Calculated properties

formula & space group & case & method & remark & result & lab value \\
\hline
Ca2Rh6B & Fm-3m & - & r2SCAN+rVV10 & - & atomic volume 14.8 Å³/atom & - \\
tetragonal Sr-Zn-In-Ga compound SrZn2InGa & I4mm & (100) facet, 4.4 Å thick layer & PBEsol & - & N(E) within ~0.2 eV of EF 0.659 states/eV per atom & - \\
cubic Ti-Pd-Zn-Al compound TiPdZnAl & F-43m & (110) facet, 6.5 Å thick layer & r²SCAN & - & electron work function 4.47 eV & - \\
orthorhombic cesium bromide CsBr3 & Pnma & (001) facet, 14.3 Å thick layer & HISS & - & calculated energy gap 4.07 eV & - \\
gamma-TaNO & - & - & optB88-vdW & - & calculated maximum gap around the Fermi energy 2.270 eV; calculated E_gap (HOMO-LUMO) 2.270 eV & optical gap 2.15 eV (roughly, at an unstated temperature) \\
hexagonal Mg-Ga compound Mg2Ga & P6_3/mmc & (0001) facet, 7.2 Å thick layer & HSE06 & doubtful & N(E) within ~0.2 eV of EF 0.442 states/eV per atom & - \\
SnGe2N4 & Fd-3m & - & PBEsol & - & ε∞ (isotropic average) 7.576; long-wavelength index of refraction (isotropic average) 2.752; Δn (ne − no) 0.000 & - \\
rhombohedral Ta-Al compound Ta6Al7 & R-3m & (10-11) facet, 8.7 Å thick layer & PBEsol & - & N(E) within ~0.2 eV of EF 0.630 states/eV per atom & - \\
monoclinic La-Lu-Co-Sn compound LaLu3Co2Sn5 & Cm & - & HSEsol & - & atomic volume 22.3 Å³/atom & - \\
rhombohedral lead cadmium telluride Pb3CdTe4 & R-3m & - & PBEsol & - & formation enthalpy -0.34 eV per atom & - \\
Ti2RuAl3 & P63/mmc & neutral Ti vacancy, 36-atom cell & LDA & - & N(E) within ~0.4 eV of EF 0.914 states/eV per atom & - \\
monoclinic ordered NbAs0.5P0.5 & Cm & neutral V(P) defect (site 2 of 2), 24-atom supercell & optB88-vdW & - & calculated E_gap (HOMO-LUMO) 0.000 eV & - \\
Sr2GeS4 & Fddd & - & PET-OMat-S (machine-learned potential) & - & ΘD (elastic) 280.9 K & - \\
pyrite-type GeN2 & - & Ni(N) defect, 1 of 16 replaced & r²SCAN & - & total magnetic moment per cell 1 μB; highest spin moment of any atom 0.413 μB & - \\
CdHg2S3 & Cmc21 & (100) surface, 12.4 Å film & MS1 & - & EA 3.93 eV & - \\
tetragonal CuAl2AsSe2 & I-4m2 & (100) facet, 9.9 Å thick layer & r²SCAN & - & electron work function 4.58 eV & - \\
MgAgBi & - & (110) film, about 12 Å thick, with Au for the outermost Ag & optB88-vdW & - & N(E) within ~0.2 eV of EF 0.256 states/eV per atom & - \\
orthorhombic chromium oxide Cr2O3 & Immm & - & PBEsol+DMFT & not the ground state & largest paramagnetic-state d-shell local moment at long times 2.902 μB; largest equal-time local magnetic moment of any d shell 3.042 μB & - \\
ZrAsS & Immm & (100) surface, 7.2 Å film & LDA & doubtful: it includes the strain energy of another functional's geometry & surface formation energy 1.46 J/m2 & - \\
Mn7CdO12 & Im-3 & - & SOGGA & - & N(E) within ~0.4 eV of EF 0.294 states/eV per atom; spin polarisation of the electronic states near the Fermi level 16.26 %; highest spin moment of any atom 3.739 μB & - \\
V3Cu & Cmmm & (010) surface, 3.9 Å film & HSE06 & - & N(E) within ~0.2 eV of EF 0.613 states/eV per atom & - \\
Sr2SnO4 & P42/ncm & Pd substituting for Sn, 1 in 4 & r2SCAN+D3(BJ)-ATM & - & calculated maximum gap around the Fermi energy 1.407 eV; calculated E_gap (HOMO-LUMO) 1.407 eV & undoped Sr2SnO4 (Cmce): optical gap 4.6 eV (roughly, at an unstated temperature, by optical absorption) \\
tetragonal Ag2HgSiSe4 & I-42m & (100) facet, 14.6 Å thick layer & HSE06 & - & calculated smallest valence-to-conduction band gap at the same k-point 1.165 eV & - \\
Fe-Co-Pt compound Fe2CoPt3 & - & (010) slab, t_film ≈ 11 Å, surface ∥ parent {110}_tet, Mn replacing the outermost Fe & HSE06 & - & electron work function 4.56 eV & - \\
Co2Ni2Cu3 & Cm & - & r²SCAN & - & net magnetic moment μ 0.68 μB/atom & - \\
WMo3Se7Te & Pm & neutral Mo vacancy (next to 4 Se and 2 Te), 24-atom cell, from the pure elements & MACE-MPA-0 (machine-learned potential) & doubtful: it includes the strain energy of another functional's geometry & formation energy 3.20 eV & - \\
tetragonal SrCu2SiS4 & I-42m & Bi(Si) defect, 1 of 4 replaced & LDA & doubtful: it includes the strain energy of another functional's geometry & substitution energy E_sub 3.31 eV & - \\
tetragonal EuHCl & P4/nmm & - & r²SCAN & - & elastic stiffness coefficient c44 31.59 GPa; highest spin moment of any atom 6.803 μB; Hill-averaged Poisson ratio 0.240; polycrystalline P-wave velocity 3.859 km s⁻¹; polycrystalline transverse sound velocity 2.258 km s⁻¹; ΘD (elastic) 281.4 K & - \\
tetragonal Ni-Au-Ga compound Ni2AuGa & P4/mmm & Pb(Ga) defect, 1 of 8 replaced & r2SCAN+SOC & doubtful: the average over energy may be far from the value at the Fermi level itself, and can even change the other way & N(E) within ~0.4 eV of EF 0.459 states/eV per atom & - \\
orthorhombic scandium telluride Sc3Te4 & Cmmm & Br(Te) defect (5-fold site), 1 of 16 replaced & SG4 & doubtful: it includes the strain energy of another functional's geometry & substitution energy E_sub 0.10 eV & - \\
Yb-Hg compound YbHg2 & - & (11-20) slab, thickness ≈ 10 Å, Mg substituted for the outermost Hg & PBEsol & - & mean nearest-neighbour distance 2.943 Å; separation of the outermost nuclei along the surface normal 7.685 Å; separation between a replacement atom and the closest atom in the rest of the thin film 2.841 Å & - \\
tetragonal Fe-Rh-Au compound Fe2RhAu & P4/mmm & Cu(Au) defect, 1 of 8 replaced & r²SCAN & - & lattice parameter a 3.862 Å; c lattice constant 3.721 Å; average distance from the dopant site to its 12 nearest neighbors 2.644 Å; lattice volume change on a per-atom basis -1.254 % & - \\